DFT results

compound	space group	system	functional	remark	result	experimental value
dysprosium-doped TiO2 anatase (2 Dy in place of titanium and 1 vacant oxygen site in 12 formula units)	-	lowest-energy configuration found, zero stress, space group P1, axes of the ideal anatase cell with a ≤ b	DFT (LDA)	not checked against measurements; the anatase cell is partly reconstructed	lattice constant a 3.568 Å; lattice constant b 3.582 Å; lattice constant c 10.624 Å; volume per formula unit 33.01 Å³; largest deviation of a cell angle from 90° 12.8 degrees	-
Ru2B3	P6_3/mmc	-	RPBE	-	lattice constant a 2.9325 Å; lattice constant c 12.8669 Å	a = 2.905, c = 12.816 Å (neutron powder diffraction)
AlN (wurtzite)	-	(0001) layer biaxially strained by 0%	DFT-r2SCAN	not checked against measurements	lattice constant a 3.107 Å; lattice constant c 4.978 Å	-
scandium-doped TiO2 anatase (2 Sc in place of titanium and 1 vacant oxygen site in 16 formula units)	-	most favorable arrangement found, cell and ions relaxed, space group Pm, axes referred to ideal anatase, a ≤ b	DFT (LDA)	not checked against measurements	lattice constant a 3.752 Å; lattice constant b 3.760 Å; lattice constant c 9.634 Å; volume per formula unit 33.98 Å³; largest deviation of a cell angle from 90° 0.2 degrees	-
vacancy-compensated Y-doped Pca2₁ HfO2 (Y on 6.25% of cation sites, vacancies on 1.56% of O sites) with the dopants filling adjacent cation planes normal to b in turn	-	σ = 0, Hf30Y2O63 supercell	DFT-PBEsol	-	lattice constant a 5.243 Å; lattice constant b 5.033 Å; lattice constant c 5.067 Å	-
zinc-blende-type AlN alloyed with Sc at a cation fraction of 50%	-	fully relaxed Al24Sc24N48 supercell, one special quasi-random structure	DFT-PBEsol	-	lattice constant a 4.610 Å	-
perovskite SrTiO3 containing 1 Sr vacancy and 2 interstitial H per 8 formula units	-	lowest in energy of the configurations tested, no applied stress, space group Pm, referred to pseudocubic axes a ≤ b ≤ c	DFT-PBEsol	not checked against measurements	lattice constant a 3.875 Å; lattice constant b 3.902 Å; lattice constant c 3.913 Å; volume per formula unit 59.16 Å³; mean bond angle at the anions that join octahedra 165.5 degrees; largest deviation of a cell angle from 90° 0.1 degrees	-
Al0.75Sc0.25N in the flat-layer P6_3/mmc-type hexagonal structure (planarity imposed), cation sites 12.5% occupied by Si and 4.17% vacant for charge neutrality	-	fully relaxed Al28Sc12Si6N48 supercell, one special quasi-random structure	DFT-r2SCAN	not checked against measurements	lattice constant a 3.381 Å; lattice constant c 4.265 Å	-
rutile TiO2–HfO2 with (100) superlattice ordering	-	cation planes per layer: 3/1, stress: 0, space group: P2, axes: ideal rutile	r2SCAN+rVV10	not checked against measurements	lattice constant a 4.642 Å; lattice constant b 4.637 Å; lattice constant c 3.038 Å; volume per formula unit 32.70 Å³; largest deviation of a cell angle from 90° 0.3 degrees	-
Pca21-phase ZrO2 doped with 12.5% Y and 6.25% Ti (cation-site basis) and containing 3.12% compensating O vacancies (O-site basis)	-	fully relaxed Zr26Y4Ti2O62 supercell, one special quasi-random structure	DFT-r2SCAN	not checked against measurements; the polar phase is strongly distorted	lattice constant a 5.244 Å; lattice constant b 5.117 Å; lattice constant c 5.125 Å	-
polar orthorhombic (Pca21) Hf0.5Zr0.5O2 with Ge on 6.25% of the cation sites	-	(001) film, -1% epitaxial strain, one Hf15Zr15Ge2O64 SQS supercell	DFT (LDA)	not checked against measurements	lattice constant a 5.162 Å; lattice constant b 4.927 Å; lattice constant c 5.037 Å	-
dinickel silicide	Pnma	lattice constants ordered as b < a < c	DFT-r2SCAN	-	lattice constant a 4.932 Å; lattice constant b 3.698 Å; lattice constant c 7.009 Å	a = 5.007 Å (powder XRD at room temperature, on the paper's own axes)
polar orthorhombic (Pca21) Hf0.5Zr0.5O2 with Ti on 6.25% of the cation sites	-	(111) film, -3% epitaxial strain, one Hf15Zr15Ti2O64 SQS supercell	DFT (LDA)	not checked against measurements	lattice constant a 5.116 Å; lattice constant b 4.926 Å; lattice constant c 4.949 Å	-
rutile TiO2 with 2 Ti replaced by Gd and 1 oxygen vacancy in a supercell of 8 formula units	-	Imm2 symmetry, lowest in energy of the configurations tested, relaxed at zero stress, axes as in ideal rutile (a ≤ b)	DFT-PBEsol	not checked against measurements; its symmetry isn't settled	lattice constant a 4.781 Å; lattice constant b 4.781 Å; lattice constant c 3.143 Å; volume per formula unit 35.65 Å³; largest deviation of a cell angle from 90° 6.9 degrees	-
rutile-phase TiO2	-	(100) layer lattice-matched to WO2 by in-plane strain, C2 symmetry, axes labeled as in ideal rutile	r2SCAN+rVV10	not checked against measurements; one mode may be slightly unstable	lattice constant a 4.538 Å; lattice constant b 4.887 Å; lattice constant c 2.772 Å; volume per formula unit 30.74 Å³; largest deviation of a cell angle from 90° 0.1 degrees	-
wurtzite AlN alloyed with Ca and V at 8.33% and 4.17% of the cation sites, respectively	-	fully relaxed Al42Ca4V2N48 supercell, one special quasi-random structure	DFT-r2SCAN	not checked against measurements	lattice constant a 3.169 Å; lattice constant c 5.029 Å	-
wurtzite GaN alloyed with Mg and Si at 8.33% and 8.33% of the cation sites, respectively	-	fully relaxed Ga40Mg4Si4N48 supercell, one special quasi-random structure	DFT (LDA)	not checked against measurements	lattice constant a 3.146 Å; lattice constant c 5.127 Å	-
perovskite BaTiO3 with 3 Hf for Ti in 8 formula units	-	one quasi-random cell, stress-free, space group Cm, pseudocubic axes a ≤ b ≤ c	DFT-PBEsol	not checked against measurements	lattice constant a 4.027 Å; lattice constant b 4.080 Å; lattice constant c 4.080 Å; volume per formula unit 67.04 Å³; mean bond angle at the anions that join octahedra 174.0 degrees; largest deviation of a cell angle from 90° 0.2 degrees	-
a (001) superlattice of perovskite SrTiO3 and LaAlO3	-	3 and 1 cation planes in turn, stress-free, space group P4bm, pseudocubic axes a ≤ b	DFT (LDA)	not checked against measurements	lattice constant a 3.815 Å; lattice constant b 3.815 Å; lattice constant c 3.858 Å; volume per formula unit 56.14 Å³; mean bond angle at the anions that join octahedra 170.5 degrees	-
alpha-molybdenum monoboride	-	-	DFT-r2SCAN	-	lattice constant a 3.116 Å; lattice constant c 16.959 Å	a = 3.11 Å (MoB type)
chromium-doped AlN, hexagonal BN-like polymorph with planarity enforced, 8.33% cation-site doping	-	fully relaxed Al44Cr4N48 supercell, one special quasi-random structure	DFT-PBEsol	not checked against measurements	lattice constant a 3.318 Å; lattice constant c 4.126 Å	-
Pca21-phase HfO2 doped with 3.12% Gd and 3.12% Sc (cation-site basis) and containing 1.56% compensating O vacancies (O-site basis)	-	fully relaxed Hf30GdScO63 supercell, one special quasi-random structure	DFT-r2SCAN	not checked against measurements	lattice constant a 5.253 Å; lattice constant b 5.043 Å; lattice constant c 5.084 Å	-
Ti2P	P-62m	-	DFT-r2SCAN	-	lattice constant a 6.603 Å; lattice constant c 3.502 Å	a = 6.715, c = 3.462 Å (Fe2P type)
w-AlN:Gd with Gd at 8.33% of cation sites	-	(0001) film, -3% epitaxial strain, one Al44Gd4N48 SQS supercell	r2SCAN+rVV10	not checked against measurements	lattice constant a 3.074 Å; lattice constant c 5.136 Å	-